When Ba₂AlF₇ (P4₂/m) is calculated with r2SCAN meta-GGA, the net moment is 0.00 μB per atom.

When CmNiSnH₂ (P6₃/mmc) is calculated with r2SCAN meta-GGA, the energy of formation is -0.50 eV per atom.

When SrMn2As2 (P-3m1) is calculated with r2SCAN meta-GGA, the net moment is 0.00 μB per atom.

We ran r2SCAN meta-GGA on Mn₅Ir₂PtTe₂ (P4/nmm) and found that its strain at the best match to Fe(001) that keeps its symmetry is 1.3 %, its smallest cell that fits Fe(001) within 2% is 16 Å² and its strain at the best simple match to Fe(001) is 1.3 %.

We ran r2SCAN meta-GGA on KCo₂S₂ (I4/mmm) and found that its strain at the best match to Ni(001) that keeps its symmetry is 5.3 %, its smallest cell that fits Ni(001) within 2% is 54 Å², its strain at the best simple match to Ni(001) that keeps its symmetry is 5.3 % and its strain at the best simple match to Ni(001) is 5.3 %.

We ran r2SCAN meta-GGA on Mn₄Co₇Si₄ (P4̄3m) and found that its net moment is 1.23 μB per atom.

When Mn2Ni3Ge (P4/nmm) is calculated with r2SCAN meta-GGA, the volume is 12.2 Å³ per atom.

We ran r2SCAN meta-GGA on BaLaMgO₂(BO₃) (P4bm) and found that its density is 5.51 g/cm³, its energy above competing phases is 14 meV/atom and its cohesive energy is 6.30 eV/atom.

We ran r2SCAN meta-GGA on SrTcO3 (Pnma) and found that its largest atomic moment is 1.50 μB, its magnetisation is 0.00 T and its lead of parallel spins over the best other order is -349 meV per magnetic atom. Experimentally, it has an ordered moment of 1.9 μB (perovskite, powder, for Tc, earlier experiment).

We ran r2SCAN meta-GGA on YZnPO (P6₃mc) and found that its volume is 16.5 Å³ per atom.

We ran r2SCAN meta-GGA on Mn6Co4Ga2Al3 (I4/mmm) and found that its volume is 12.6 Å³ per atom.

We ran r2SCAN meta-GGA on K₆CrMoO₇F₄ (P3m1) and found that its net moment is 0.00 μB per atom.

We ran PBE linear response on MnFe₆PtN₂ (P4/mmm) (transition: Curie) and found that its Curie-Weiss temperature by linear response is 920 K.

When K2NiF4-type Ba₂ZrO₄ is calculated with r2SCAN meta-GGA, the volume is 16.9 Å³ per atom. In the lab, it shows a volume of 17.16 Å³/atom (diffraction).

We ran r2SCAN meta-GGA on LiCl (P6₃mc) and found that its energy of formation is -2.07 eV per atom. When LiCl (Fm-3m) is measured, the formation enthalpy is -408.27 kJ/mol (powder, 298.15 K, solution calorimetry).

We ran r2SCAN meta-GGA on LaMnSiF (P4/nmm) and found that its largest atomic moment is 3.62 μB, its magnetisation is 0.00 T, its size of the spin polarisation at Fermi level is 0.0 % and its lead of parallel spins over the best other order is -268 meV per magnetic atom.